Lattice constant a, by material and method

Na4SnSe4 (P-421c): lab: 8.167 Å (single crystal, 296 K, single-crystal X-ray diffraction) | calculated: DFT (PBEsol) 8.128 Å; r2SCAN meta-GGA 8.16 Å
SnP (P-3m1): lab: 4.392 Å (hexagonal) | calculated: DFT (PBEsol) 4.1 Å; DFT (PBE) 4.164 Å; rev-vdW-DF2 4.004 Å
URhGa (P-62m): lab: 7.002 Å (Fe2P type); 7.006 Å (Fe2P type); 7.006 Å (295 K) | calculated: DFT (PBEsol) 6.732 Å
NaPF6 (Fm-3m): lab: 7.614 Å (single crystal, single-crystal X-ray diffraction) | calculated: DFT (PBEsol) 7.819 Å